Compound & Space group & experimental value & Theory & Volume [Å^3/atom] \\
\hline
Ag1 As1 O1 Th1 & #129 & - & DFT (r2SCAN) & 18 \\
Sn1 Tc2 W1 & #225 & - & DFT (r2SCAN) & 16 \\
BaMgTe2 & R-3m & - & r2SCAN+rVV10 & 34 \\
Be2 S4 Si1 & #82 & - & DFT (r2SCAN) & 17 \\
Ge1 Ir1 La1 & #187 & - & DFT (r2SCAN) & 23 \\
Ge1 Sc1 Te3 & #148 & - & r2SCAN+D4 & 31 \\
SrGa2O4 & Cmcm & SrGa2O4 (P21/c): volume = 14.42 Å³/atom (diffraction) & DFT (r2SCAN) & 11 \\
B1 Be1 F1 O3 Sn1 & #143 & - & r2SCAN+rVV10 & 12 \\
F6 H3 N1 & #146 & - & r2SCAN+D4 & 13 \\
Tl3TaO4 & P63/m & - & DFT (r2SCAN) & 25 \\
HfZr2S & P-6m2 & - & DFT (r2SCAN) & 21 \\
Sr5(AsO4)3Cl & P63/m & volume = 15.61 Å³/atom (298 K, diffraction) & DFT (r2SCAN) & 16 \\
V2H & C222 & - & DFT (r2SCAN) & 10 \\
Co1 Gd1 H6 Os1 & #160 & - & DFT (r2SCAN) & 9 \\
Mg2CdZn3 & P63/mmc & - & DFT (r2SCAN) & 17 \\
Br2 Nb1 S2 & #12 & - & r2SCAN+D4 & 25 \\
AgLuTe2 & R-3m & - & DFT (r2SCAN) & 28 \\
C1 O5 Pb3 & #62 & volume = 16.12 Å³/atom (diffraction) & DFT (r2SCAN) & 16 \\
Ga2 Zn1 Zr1 & #131 & - & DFT (r2SCAN) & 16 \\
Mg2 Pb1 & #62 & Mg2 Pb1 (Fm-3m): volume = 26.38 Å³/atom (293 K, diffraction) & DFT (r2SCAN) & 25 \\
B3 Mo1 & #166 & - & DFT (r2SCAN) & 8 \\
antiperovskite Li3OBr & Pm-3m & volume = 13.35 Å³/atom (diffraction) & r2SCAN+D4 & 12 \\
Mg1 Na2 Pt3 & #166 & - & DFT (r2SCAN) & 18 \\
Pd1 Pt3 S4 & #65 & - & DFT (r2SCAN) & 19 \\